- P4O3S6 (P2_1/m, monoclinic): DD-r2SCANH lowest direct band-to-band transition energy minus band gap in DD-r2SCANH 0.00 eV
- zinc telluride ZnTe (P6_422, hexagonal), Pb incorporated on the Te sublattice: the study of a defect (r2SCAN+rVV10, against HSE06's band edges) defect formation enthalpy at mid-gap EF under the growth conditions most favourable to the defect 2.08 eV
- VSi23O48 (C2): r2SCAN (remark: the magnetic order is undecided) net magnetic moment μ 0.01 μB per atom
- hexagonal MoP (10-10) surface: r2SCAN surface energy σ 2.29 J/m2
- cobalt oxide Co5O8 (F-43m, cubic): r2SCAN theoretical density 5.58 g/cm^3, E_compound − E_competing phases 59 meV/atom, crystal binding energy relative to isolated atoms 4.78 eV per atom, electronic density of states at the Fermi level N(EF) 0.75 per eV per atom
- V2N (P42/mnm): r2SCAN E_form -1.00 eV per atom; vs measured: V2N (P-31m): formation enthalpy = -264.5 kJ/mol (298 K)
- rocksalt MgO: a hybrid's calculation of manganese's light (HSE06 ΔSCF on r2SCAN+U's structure, scaled to measurement) Mn²⁺ photoluminescence (PL) energy 1.637 eV
- silver zinc gallium selenide AgZnGaSe3 (I-42d, tetragonal), (110) surface plane, slab: large: the study of adsorption in HSE06+D4 (starting from r2SCAN's structures) E_ads of CO (HSE06+D4) -0.40 eV